Computed values

T2-Mo5B2Si, at 20 GPa; DFT-r2SCAN; volume 11.8 Å³/atom; vs measured: Mo5B2Si (I4/mcm) at ambient pressure: volume = 12.46 Å³/atom (diffraction)
thortveitite-type cadmium diarsenate; DFT-r2SCAN; volume 13.8 Å³/atom; vs measured: volume = 13.55 Å³/atom (293 K, diffraction)